DFT results

K3Fe4(PO4)4 in P1 by r2SCAN => calculated band gap E_g 0.00 eV
LiMn2AgN in P4/mmm by r2SCAN => maximum local moment m_max 3.32 Bohr magnetons, J_s 0.00 T, absolute spin polarisation at the Fermi level 0.0 %, energy advantage of parallel spin alignment over the best alternative arrangement -156.9 meV per magnetic atom
triclinic BeCrMoO7 in P1, No. 1 by r2SCAN => E_f -2.06 eV per atom
Mg8O7F2 in P-1 by r2SCAN+rVV10 => bulk modulus B 128 GPa
triclinic Fe4TeSe5 in P1, No. 1 by r2SCAN => cell volume per atom 25.2 A^3/atom
trigonal K2FeBeH6 in P-3m1, No. 164, NM calculation by r2SCAN => cell volume per atom 11.2 A^3/atom
orthorhombic Pb2HfO4 in Aea2, No. 41 by r2SCAN+rVV10 => density 9.99 g/cm3, E_compound − E_competing phases 94 meV atom⁻¹, energy of cohesion 5.76 eV per atom
tetragonal CaVHO2 in P4/mmm, No. 123 by r2SCAN linear response, Monte Carlo => Néel point calculated by the linear-response method 537 K
triclinic LiNi3Ti2O9 in P1, No. 1 by r2SCAN+U => cell volume per atom 9.6 A^3/atom
tetragonal LiBeAs in P4/nmm, No. 129 by HSEsol => cell volume per atom 14.1 A^3/atom [lab value: volume 14.57 Å³/atom (diffraction)]
cubic Ti4Fe9Ga3 in Pm-3m, No. 221 by PBE => E_f -0.30 eV per atom
hexagonal BaAuSb in P63/mmc, No. 194 by HSE06 with spin-orbit coupling => SOC-included electronic gap at the HSE06 level 0.00 eV, E_inv (HSE06, negative for inverted bands) -0.45 eV
BiBr in C2/m by r2SCAN+rVV10 => cell volume per atom 34.7 A^3/atom
tetragonal CsRu2As2 in I4/mmm, No. 139 by r2SCAN => cell volume per atom 24.4 A^3/atom
monoclinic V2F5 in C2/c, No. 15 by r2SCAN+U+rVV10 => cell volume per atom 11.9 A^3/atom
tetragonal BeP2O6 in I-42d, No. 122 by PBE => cell volume per atom 12.9 A^3/atom [lab value: BeP2O6 (P21/c): volume 11.51 Å³/atom (diffraction)]